When unstrained C (Fd-3m) is measured, the volume is 5.67 Å³/atom (303 K, diffraction).
Task: estimate the DFT (PBEsol) result for carbon [Fd-3m] ((110) biaxial strain, ε = -2.4%).
Answer: cell volume per atom 5.4 Å3/atom